Calculated properties

Hf2IrAl3 in P63/mmc | r2SCAN meta-GGA | G-modulus 104 GPa | E 257 GPa
Ti3NbB3O13 in #146 | r2SCAN meta-GGA | G-modulus 74 GPa | E 192 GPa
In5Te6 in #166 | r2SCAN+rVV10 | G-modulus 15 GPa | E 40 GPa
ZnTe in #181 | r2SCAN+rVV10 | G-modulus 31 GPa | E 80 GPa; vs measured: ZnTe (F-43m): shear modulus 23.4 GPa, Young's modulus 61 GPa (literature aggregate value)
FeNi5 in #65 | r2SCAN meta-GGA | G-modulus 105 GPa | E 271 GPa
NaLi3Be2F8 in Pmma | r2SCAN meta-GGA | G-modulus 26 GPa | E 67 GPa
Cs2MgTiTe4 in #15 | r2SCAN+rVV10 | G-modulus 6 GPa | E 17 GPa
La2NpO4S in P4/mmm | r2SCAN+U | G-modulus 28 GPa | E 78 GPa
HgAl2SiSb4 in #121 | r2SCAN meta-GGA | G-modulus 30 GPa | E 76 GPa
Pt3Te2 in #12 | r2SCAN+D4 | G-modulus 25 GPa | E 65 GPa
RbLiScIn3Te6 in R3m | r2SCAN meta-GGA | G-modulus 20 GPa | E 51 GPa
Gd2Mn2Ni5Cu3 in #63 | r2SCAN meta-GGA | G-modulus 63 GPa | E 163 GPa